Simulation summary

Compound	Symmetry	System	Theory	Remark	Result	experiment
Cd1 Cu2 Ge1 S2 Te2	Fmm2	-	PET-OMat-S (machine-learned potential)	without LO-TO splitting	highest zone-center phonon frequency 292 cm-1	-
Al1 Cu1	P21/m	-	AM05	-	density of states within about 0.4 eV of the Fermi level 0.263 states/eV per atom; Drude plasma energy (mean over directions) 8.174 eV; resistivity times mean free path, ρλ (mean over directions) 8.802 10⁻¹⁶ Ω m²	-
MgZrIrCo	F-43m	-	HSE12	-	bulk modulus 175 GPa	-
Ag3 Au2	R-3m	-	HSE06 hybrid DFT	-	calculated band gap 0.00 eV	-
Au1 In1 S2	R-3m	-	PET-MAD-S 1.6+D3(BJ) (machine-learned potential)	-	elastic constant C11 79.54 GPa; elastic constant C12 37.41 GPa; elastic constant C13 50.84 GPa; elastic constant C33 250.5 GPa; elastic constant C44 1.75 GPa	-
ScZn2Si	P4/mmm	-	TPSS	-	density of states within about 0.2 eV of the Fermi level 0.265 states/eV per atom; mean Fermi velocity 8.471 10⁵ m/s	-
N	Cmcm	+3% uniaxial strain along [010]	B1WC	-	calculated band gap 9.25 eV	N2 (Pa-3): optical gap = 8.5 eV (film, 6 K, VUV absorption)
Co1 Ga1 Mn1	I4mm	-	HSE12s	-	calculated band gap 0.00 eV	-
ordered Sn0.4375Si0.5625	R3m	at the lattice parameters of Ge7Si9	r2SCAN meta-GGA	-	density of states within about 0.4 eV of the Fermi level 0.141 states/eV per atom	-
SrAlSi	P4/nmm	-	HSE06 hybrid DFT	-	density of states within about 0.2 eV of the Fermi level 0.594 states/eV per atom	-
ferroelectric LiNbO3	R3c	-2% biaxial strain in the (0001) plane	HSE06 hybrid DFT	-	calculated smallest direct gap 5.139 eV	unstrained LiNbO3 (R3c): smallest direct gap = 4.0 eV (single crystal, 298 K, direct transition)
In3 Ni2 Sn3 Sr2	C2	-	vdW-DF3-opt1	doubtful: it includes the strain energy of another functional's geometry	energy of mixing from SrNiSn3 and SrNiIn3 in the I4mm structure -15.60 meV/atom	-